Calculated properties

Ca2GaAl2 [C2/m] by DFT-r2SCAN -> lattice constant a 10.94 Å, lattice constant b 4.480 Å, lattice constant c 11.09 Å
NaNiSO4F [C2/c], lithium on the sodium site (LiNa), sublattice concentration 1/4 by r²SCAN+rVV10 (remark: not the ground state; doubtful: it includes the strain energy of another functional's geometry) -> substitution energy 0.1 eV
Pb5SSe2Te2 [I4mm] by HISS -> calculated smallest direct gap 1.004 eV, hole mass (harmonic mean over directions) 0.211 m_e
MgTa2O6 [P4_2/mnm], cobalt on the magnesium site (CoMg), sublattice concentration 1/4 by DFT-HSE06 -> calculated widest gap near the Fermi level 3.994 eV, calculated gap between filled and empty levels 3.994 eV, net spin moment of the cell 3 μB, largest spin moment on one atom 2.706 μB; vs observed: MgTa2O6 (P42/mnm): optical gap = 4.28 eV (at an unstated temperature, from the absorption edge in transmission, on a single crystal)
Ba3PtO4 [I4/mmm], iron on the platinum site (FePt), sublattice concentration 1/4 by mBEEF -> net spin moment of the cell 2.002 μB, largest spin moment on one atom 1.919 μB
wolframite-type ScTaO4, lithium on the scandium site (LiSc), sublattice concentration 1/4 by DFT-PBEsol (remark: doubtful: the run may have ended in a false, metastable or unconverged electronic or spin state) -> net spin moment of the cell 2 μB
HfTaGaC [P-3m1], germanium on the gallium site (GeGa), sublattice concentration 1/8 by optPBE-vdW -> density of states within about 0.4 eV of the Fermi level 0.330 states/eV per atom
CdZn4Se4Te [R3m] by DFT-HSE06 -> formation energy -0.8 eV per atom
TaWRu6 [P4/mmm], neutral boron at an interstitial site (B_i), periodic cell with 32 atoms by OFR2 -> density of states within about 0.4 eV of the Fermi level 0.906 states/eV per atom
RuB [Immm], (100) surface plane, film thickness 4.3 Å by DFT-HSE06 (remark: doubtful: it includes the strain energy of another functional's geometry) -> surface energy 2.8 J/m²
Zr4MnRh3 [P4/mmm], Hf substituting for Zr (8-fold site), 1 in 16 by BEEF-vdW -> density of states within about 0.4 eV of the Fermi level 0.783 states/eV per atom
MgYSc4 [P4/mmm], (101) surface plane, film thickness 9.6 Å by HSE03 -> density of states within about 0.2 eV of the Fermi level 1.253 states/eV per atom
SmBi2O4Cl [P4/mmm], sulfur on the chlorine site (SCl), sublattice concentration 1/4 by DFT-HSE06 (remark: doubtful: it includes the strain energy of another functional's geometry) -> substitution energy 0.9 eV
B1 InN, palladium on the indium site (PdIn), 12.5% Pd doping by PBEsol+DMFT -> largest lasting moment of a d shell in the paramagnet 0.118 μB, largest instantaneous moment of a d shell 1.037 μB
L12 Pt3Sn by DFT-PBEsol -> density of states within about 0.4 eV of the Fermi level 0.335 states/eV per atom
La2ScPt3Si4 [P-4m2], neutral platinum self-interstitial (Pt_i), periodic cell with 30 atoms by optB88-vdW -> density of states within about 0.4 eV of the Fermi level 0.426 states/eV per atom
Mg7BeC16 [Immm], middle dopant pair by SCAN (remark: doubtful: it includes the strain energy of another functional's geometry) -> interaction energy of the pair (negative for attraction) -0.280 eV
ZrPt5 [P2/m] by DFT-PBEsol -> calculated band gap 0.0 eV
ScAgSnS4 [Imma], neutral silver on the tin site (AgSn), 28-atom host supercell, chemical potentials taken from the elemental phases by DFT-r2SCAN -> formation energy 2.7 eV
Ni2AsPO8 [Imm2] by DFT-PBEsol -> highest zone-centre vibration of the computed cell 806.1 cm⁻¹, largest spin moment on one atom 0.807 μB
Y3Sc2In2N7 [R3m], neutral H interstitial, 42-atom cell by DFT-PBEsol (remark: doubtful) -> net spin moment of the cell 0.352 μB, largest spin moment on one atom 0.024 μB
YSc5P6 [C2/m] by vdW-DF -> density of states within about 0.4 eV of the Fermi level 0.132 states/eV per atom
Zr6PdTe2 [P-62m], (10-10) surface, 13.3 Å film by r²SCAN+SOC -> work function 3.7 eV
HfNb2MoC4 [C2/m], (010) surface plane, film thickness 7.9 Å by DFT-HSE06 -> work function 3.6 eV
Nb14FePt [P4/mmm], neutral missing niobium atom (VNb) (site 3 of 5), 32-atom host supercell, chemical potentials taken from the elemental phases by DFT (LDA) (remark: doubtful: it includes the strain energy of another functional's geometry) -> formation energy 2.6 eV
MgYPd5P2 [P4/mmm], neutral oxygen at an interstitial site (O_i), 36-atom host supercell, chemical potentials taken from the elemental phases by DFT-HSE06 (remark: doubtful: it includes the strain energy of another functional's geometry) -> formation energy -0.2 eV
MgIr2O6 [P42/mnm], (001) surface, 13.9 Å film by DFT (LDA) -> density of states within about 0.2 eV of the Fermi level 0.578 states/eV per atom
Pb4AtI7 [Cm] by r²SCAN+rVV10 -> bulk modulus 14 GPa
Pd2AuCu2 [Cmcm] by rVV10 (remark: doubtful: it includes the strain energy of another functional's geometry) -> formation energy -0.1 eV per atom
Cd8S7Se [Pmm2], neutral missing sulfur atom (VS) (site 2 of 5), 32-atom host supercell, chemical potentials taken from the elemental phases by r²SCAN+D3(BJ)-ATM -> formation energy 3.2 eV
La5Ru3Al2 [I2_13] by DFT-r2SCAN -> lattice constant a 9.949 Å
Ca3InO [Pm-3m] by DFT-r2SCAN -> lattice constant a 4.871 Å, density 3.606 g/cm³, mean distance to the nearest neighbour 2.637 Å, mean distance from Ca to its 2 nearest neighbours 2.436 Å